First-principles data

crystal  symmetry  system  measured  functional  remark  result
ordered Hg0.75Mg0.25S0.25Se0.75  Pm, #6  -  -  PET-OMat-S (machine-learned potential)  -  E_form -0.5 eV per atom
Mo3 Ta4 W2  P-3m1, #164  -  -  r2SCAN  -  electron-phonon resistivity at 300 K 6 uOhm cm
Be1 Te5 Zn4  R3m, #160  -  -  r2SCAN  -  unit-cell parameter a 4.262 angstrom; c-axis lattice parameter 52.25 angstrom; mass per unit volume 5.507 g/cc; average nearest-neighbor distance ⟨dNN⟩ 2.585 angstrom
CdCN2  R-3m  -  volume = 13.10 Å³/atom (diffraction)  r2SCAN  -  volume per atom 13 Å³ per atom
Mg2Pb4S3Se3  Cm  -  -  HISS  -  calculated electronic band gap 1.3 eV
Ge1 O6 Zr2  Cm, #8  -  -  r2SCAN  -  average electronic part of the relative permittivity 4.303; static refractive index n(0) averaged over directions 2.074
In1 N1 Zr2  R-3m, #166  -  -  PET-OMAD-S (machine-learned potential)  -  volume per atom 17 Å³ per atom
C1 V1 W1  P31m, #157  -  -  r2SCAN  -  mass per unit volume 11.76 g/cc; average nearest-neighbor distance ⟨dNN⟩ 2.047 angstrom; unit-cell parameter a 5.103 angstrom; c-axis lattice parameter 4.636 angstrom; mean V-site bond distance (CN = 3) 2.021 angstrom
ordered Ga0.6Al0.4P0.2As0.8  R3m, #160  -0.8% strain applied along the [11-20] axis  -  HSE06  -  lowest optical phonon frequency at Γ (imaginary shown as negative) 48.94 1/cm
ordered In0.5Ga0.5BN2  I-42m, #121  ε_biax = +0.8% in the (110) plane  -  r2SCAN  -  lowest optical phonon frequency at Γ (imaginary shown as negative) 207.1 1/cm; average lattice thermal conductivity at 300 K 23.13 W/(m K); average lattice thermal conductivity of the isotopically pure crystal at 300 K 23.35 W/(m K)
Cd1 In4 La1  P4/mmm, #123  -  -  OFR2  -  calculated electronic band gap 0.0 eV
Be1 Ge2 Mg1 Sb4  I-4, #82  -  -  PBEsol  -  compression modulus 50 GPa
Be1 F6 Na1 Rb2  Fm-3m, #225  -  -  mBEEF  -  E_form -2.7 eV per atom
Ir5 Mo1  Cmmm, #65  constrained to the CrIr5 lattice  -  r2SCAN  -  average nearest-neighbor distance ⟨dNN⟩ 2.668 angstrom; mean Mo-site bond distance (CN = 12) 2.684 angstrom
Ge1 Pb5 Te6  C2/m, #12  -  -  HSE06  doubtful: it includes the strain energy of another functional's geometry  E_form -0.4 eV per atom
ordered Rb0.5K0.5Ba0.5Sr0.5I3  R3, #146  -  -  PBEsol  -  lowest optical phonon frequency at Γ (imaginary shown as negative) 25.64 1/cm; average electronic part of the relative permittivity 3.167; static refractive index n(0) averaged over directions 1.780; extraordinary minus ordinary refractive index -0.004
wurtzite beryllium oxide  -  +1% strain applied along the [1-100] axis  unstrained BeO (wurtzite, P63mc): band gap = 10.6 eV  GW (G0W0 from HSE06)  -  calculated electronic band gap 11.1 eV
As1 In2 P1 Se6 Te2  P1, #1  -  -  PBEsol  without LO-TO splitting  ω_max(Γ) 402 1/cm
Ga3AlN4  I-42m  -3% uniaxial strain along [001]  -  GFN1-xTB (tight binding)  without LO-TO splitting  ω_max(Γ) 519 1/cm
Al1 Nb1 Ni1 Ru1  I-4m2, #119  -  -  PBEsol  -  DOS near EF (about ±0.2 eV) 0.671 states/eV per atom; Fermi-surface average of vF 2.322 10⁵ m/s
Hf1 O4 Sn1  P21/c, #14  -  -  PBEsol  -  volume per atom 12 Å³ per atom
ordered In0.2Ga0.8Sb0.6As0.4  R3m, #160  -  -  PET-OMAD-S (machine-learned potential)  without LO-TO splitting  ω_max(Γ) 240 1/cm
Nb5WC3N3  P3m1  -  -  PBEsol  -  E_form -0.8 eV per atom
Al5PAs2Sb2  Imm2  -  -  PBEsol  doubtful  average electronic part of the relative permittivity 10.47; average lattice thermal conductivity at 300 K 26.95 W/(m K); average lattice thermal conductivity of the isotopically pure crystal at 300 K 27.33 W/(m K); static refractive index n(0) averaged over directions 3.236
Rh1 Ti1 Zn1  P4mm, #99  -  -  r2SCAN+rVV10  -  volume per atom 14 Å³ per atom
ordered Sc0.5Al0.25Ga0.25N  C2/m, #12  -  -  r2SCAN  -  low-frequency dielectric constant 36
C2 Ti1 V1  R3m, #160  -  -  r2SCAN+rVV10  -  volume per atom 10 Å³ per atom
Ba1 O6 Ti1 W1  P312, #149  -  -  r2SCAN+rVV10  -  volume per atom 15 Å³ per atom
Cs2 I2 K1 Na1 O1  Immm, #71  ε_biax = -1.2% in the (001) plane  -  r2SCAN  -  d_max from O to its first coordination shell 2.393 angstrom; out-of-plane strain normal to (001) 0.452 %
Lu4Se5S  Pm  -  -  PBEsol  -  effective mass of electrons 0.56 m_0
Ge2ZrTiO8  Cmm2  -  -  MS-PBEl  -  volume per atom 11 Å³ per atom
wolframite-type gallium tantalate  -  +1% strain applied along the [100] axis  -  r2SCAN  without LO-TO splitting  ω_max(Γ) 836 1/cm